- trigonal Sc6C3Sb2HF (space group No. 156): r²SCAN net magnetic moment 0.00 μB/atom
- (0001)-oriented rhombohedral Au4Ti11N8 surface (space group No. 166): r²SCAN (remark: on (0001), next to Au) energy of H2O's fragments side by side in r2SCAN 1.11 eV
- tetragonal Hf5Ge3Si2O20 (space group No. 82): r²SCAN bulk modulus 245 GPa
- monoclinic Bi2BeS4 (space group No. 14): r²SCAN formation energy -0.53 eV/atom
- trigonal Rb3Ti8O8N4 (space group No. 164): r²SCAN volume 12.4 Å³/atom
- Ga7Al7BiAs13 (space group R3): r2SCANh formation energy -0.52 eV/atom
- tetragonal YHfN2 (space group No. 123): r²SCAN bulk modulus 222 GPa
- (01-18)-oriented rhombohedral KLaTh2Te4 surface (space group No. 166): PBEsol work function 2.88 eV
- hexagonal Zr2TaAlC2 (space group No. 194): r²SCAN net magnetic moment 0.00 μB/atom
- Rb31Ga(BF4)2Br24Cl6 (space group R3m): HSE06 theoretical band gap 4.69 eV
- cubic MnRh2Zn (space group No. 225), elements: metals: r²SCAN energy of the cheapest swap of two unlike atoms 0.29 eV
- Pr5Sn2Te2 (space group I4/mmm): r²SCAN (remark: 4f moments left out; the magnetic order is undecided) net magnetic moment 0.08 μB/atom
- orthorhombic Li3ScAl2C3 (space group No. 44): r²SCAN bulk modulus 123 GPa
- monoclinic RbMgSiTe3 (space group No. 12): HSE06 theoretical band gap 2.62 eV
- monoclinic Ca2Ag2InV3O12 (space group No. 9), elements: metals: r²SCAN energy of the cheapest swap of two unlike atoms 0.06 eV
- LiOH·H2O (space group Ima2): r2SCAN+D4 formation energy -1.36 eV/atom; vs measured: LiOH(H2O) (C2/m): formation enthalpy = -188.77 kcal/mol (single crystal, 298 K)
- TaC (space group P63/mmc), (10-12) surface: r²SCAN surface energy 2.68 J/m2; vs measured: TaC (phase not stated): mean surface energy = 1.29 J/m² (1373 K)
- tetragonal Zr4Ta2Pd16Ga7 (space group No. 123): r²SCAN net magnetic moment 0.00 μB/atom
- cubic HgFe2O4 (space group No. 227): r2SCAN+U bulk modulus 165 GPa
- orthorhombic Hf5Zr3N2 (space group No. 72): r²SCAN (remark: the magnetic order is undecided) largest atomic moment 0.02 μB, magnetisation 0.02 T, size of the spin polarisation at Fermi level 1 %
- monoclinic AgBeGaTe3 (space group No. 8): r2SCAN+rVV10 shear modulus 23 GPa, Young's modulus 60 GPa
- Li4Ag19GaBr24 (space group P3m1): HSE06 theoretical band gap 1.98 eV
- hexagonal Ni3In, NM calculation: r2SCAN+rVV10 volume 12.5 Å³/atom
- CaCdFeGaO5 (space group P212121): r²SCAN volume 12.2 Å³/atom
- tetragonal CoMnO2 (space group No. 122): r2SCAN+U density 4.83 g/cm³, energy above competing phases 19 meV/atom
- orthorhombic Ti5Tc4Co2 (space group No. 63): r²SCAN largest atomic moment 1.14 μB, magnetisation 0.00 T, size of the spin polarisation at Fermi level 0.00 %, lead of parallel spins over the best other order -20 meV per magnetic atom
- Li3Cu(C6H4O3N)4·4H2O (space group P1): r2SCAN+D4 net magnetic moment 0.00 μB/atom
- orthorhombic HfSnSe4 (space group No. 26): r2SCAN+rVV10 density 6.49 g/cm³, energy above competing phases 58 meV/atom, cohesive energy 4.43 eV/atom
- trigonal TlSiAsO6 (space group No. 149): HSE06 theoretical band gap 3.01 eV
- tetragonal KTi4As3O2 (space group No. 123): r²SCAN theoretical band gap 0.00 eV
- rhombohedral YBiO3 (space group No. 161): HSE06 theoretical least direct gap 4.52 eV; vs measured: YBiO3 (defective fluorite-type cubic, Fm-3m): smallest direct gap = 3.6 eV (film, spectroscopic ellipsometry and optical transmission)
- rhombohedral Sc5Hf4N6 (space group No. 166), O as a dilute alloying solute: r²SCAN heat of solution of O on N's site -7.52 eV, heat of solution of O on N's site at saturation -0.64 eV, change of volume by one atom of O on N's site -1.9 Å³